Computed values

1. MgLi2O2 in P-3m1, trigonal: PBE+D3(BJ) static dielectric constant 8
2. AlBP2 in P-4m2, tetragonal, -0.75% biaxial strain parallel to (110): PBEsol volume 16 Å³/atom
3. Li3In2 in R-3m: PBEsol resistivity from phonons at 300 K (in the basal plane) 10.09 μΩ cm, resistivity from phonons at 300 K (along c) 15.67 μΩ cm, electron-phonon coupling constant λ 0.314, electrons' mean free path at 300 K 14.89 nm
4. LiIn2Ge in Fm-3m, cubic: PET-MAD-S 1.6 (machine-learned potential) (remark: without LO-TO splitting) highest zone-center phonon frequency 212 cm-1
5. ScInN2 in P4/mmm: WC (remark: doubtful: it includes the strain energy of another functional's geometry) energy of mixing from ScN and InN in the Fm-3m structure 81.70 meV/atom
6. NaCl-type lanthanum monophosphide, under 8 GPa pressure: PBEsol elastic constant C44 28.63 GPa, Poisson's ratio (Hill average) 0.296, longitudinal speed of sound in a polycrystal 5.513 km/s, transverse speed of sound in a polycrystal 2.968 km/s, elastic Debye temperature 339.8 K
7. antifluorite dilithium telluride in Fm-3m, cubic: PBE+D3(BJ) volume 22 Å³/atom; vs measured: volume = 22.93 Å³/atom (diffraction)
8. cubic trilithium bismuthide in Fm-3m, cubic: MACE-MPA-0 (machine-learned potential) volume 19 Å³/atom
9. B2 MgAu, -2.4% strain along the [001] axis, no transverse cell relaxation: EAM (force field) lowest optical phonon at the zone centre (negative if imaginary) 262.2 cm⁻¹
10. Ca3NSb in Pm-3m, cubic, uniaxially strained by +3.6% along [001]: PBEsol on HSE06 bands + spin-orbit coupling electron mobility at 300 K (mean over directions) 180.5 cm²/(V s), electron mobility at 300 K (along the stress) 317.0 cm²/(V s), electron mobility at 300 K (across the stress, on average) 112.2 cm²/(V s), hole mobility at 300 K (mean over directions) 245.8 cm²/(V s), hole mobility at 300 K (along the stress) 164.2 cm²/(V s), hole mobility at 300 K (across the stress, on average) 286.6 cm²/(V s)
11. C in R-3m, at 1 GPa: optB88-vdW calculated band gap 0.0 eV; vs measured: C (diamond, Fd-3m) at ambient pressure: band gap = 5.5 eV (bulk)
12. gamma titanium monoaluminide: revPBE density of states within about 0.2 eV of the Fermi level 0.909 states/eV per atom, mean Fermi velocity 3.693 10⁵ m/s
13. ZrPtGe in F-43m, cubic: MACE-MPA-0 (machine-learned potential) bulk modulus 164 GPa
14. NbTa2VC4 in P4/mmm, tetragonal: PBEsol elastic constant C33 706.6 GPa, elastic constant C44 178.1 GPa, Poisson's ratio (Hill average) 0.231, longitudinal speed of sound in a polycrystal 7.519 km/s, transverse speed of sound in a polycrystal 4.446 km/s, elastic Debye temperature 669.2 K
15. MgCNi3 in Pm-3m, cubic, -1% biaxial strain parallel to (001): LDA density of states within about 0.2 eV of the Fermi level 0.861 states/eV per atom
16. rock-salt LaSb in Fm-3m: MACE-MPA-0 (machine-learned potential) shear modulus (Hill average) 31.46 GPa, Young's modulus (Hill average) 77.94 GPa, elastic constant C11 118.9 GPa, elastic constant C12 15.11 GPa, elastic constant C44 22.22 GPa, Poisson's ratio (Hill average) 0.239
17. Ti3WAl2C2 in P3m1: PBEsol volume 13 Å³/atom
18. delta-HAlO2 in Pmn2_1, orthorhombic, under biaxial strain of +3% in the (001) plane, other dimensions fixed: PBEsol mean electron effective mass 0.38 m_e
19. ZnIn2 in Fm-3m: PBEsol bulk modulus 50 GPa
20. indium metal in I4/mmm, tetragonal, +0.5% biaxial strain parallel to (110): PBEsol strain normal to the (110) plane -0.544 %
21. NbCo2Ga in P4/mmm, tetragonal: r2SCAN resistivity from phonons at 300 K (in the basal plane) 16.44 μΩ cm, resistivity from phonons at 300 K (along c) 14.74 μΩ cm, electron-phonon coupling constant λ 0.720, electrons' mean free path at 300 K 8.216 nm
22. YB6 in Pm-3m, at 10 GPa: PET-OMAD-S (machine-learned potential) volume 9 Å³/atom
23. delafossite silver indium oxide, under 4 GPa pressure: SCAN calculated band gap 0.7 eV; vs measured: AgInO2 (α, delafossite, R-3m) at ambient pressure: band gap = 1.92 eV
24. TiRu2Ga in P4/mmm, tetragonal: PET-OMat-S (machine-learned potential) volume 14 Å³/atom